First-principles data

Q: What does r2SCAN give for Se(P) in Mg2Si2PAs3 [C2, No. 5] (sublattice concentration 1/4)?
A: The theoretical maximum gap around the Fermi energy is 1.399 eV and the theoretical highest occupied to lowest unoccupied eigenvalue gap is 0.000 eV.

Q: What does HISS give for OsSbTe [P21/c, No. 14]?
A: The theoretical maximum gap around the Fermi energy is 1.830 eV and the theoretical highest occupied to lowest unoccupied eigenvalue gap is 1.830 eV.

Task: estimate the r2SCAN+D3(BJ) result for neutral Mg(Hf) in MgY2HfO6 [R3, No. 146] (calculated in a cell of 40 atoms).
Answer: theoretical maximum gap around the Fermi energy 5.120 eV and theoretical highest occupied to lowest unoccupied eigenvalue gap 0.000 eV

Q: What does vdW-DF-cx give for 3R-MoS2?
A: The theoretical maximum gap around the Fermi energy is 0.909 eV and the theoretical highest occupied to lowest unoccupied eigenvalue gap is 0.909 eV.

Q: What does r2SCAN give for MgZnO2 [Pmc21, No. 26]?
A: The theoretical maximum gap around the Fermi energy is 2.134 eV and the theoretical highest occupied to lowest unoccupied eigenvalue gap is 2.134 eV.
In the lab, MgZnO2 (alloy, P63mc) shows a band gap of 4.5 eV (film).

Task: estimate the HSEsol result for a neutral In-on-Ga antisite (site 3 of 5) in InGa5Al2As8 [R3m] (48-atom cell).
Answer: theoretical maximum gap around the Fermi energy 0.957 eV and theoretical highest occupied to lowest unoccupied eigenvalue gap 0.957 eV

Q: What does HSE06 give for Sc(K) in rhombohedral perovskite KNbO3 (sublattice concentration 1/7)?
A: The theoretical maximum gap around the Fermi energy is 3.196 eV and the theoretical highest occupied to lowest unoccupied eigenvalue gap is 0.000 eV.

Task: estimate the HSE06 result for Cd2Zn2STe3 [Pm].
Answer: theoretical maximum gap around the Fermi energy 1.608 eV and theoretical highest occupied to lowest unoccupied eigenvalue gap 1.608 eV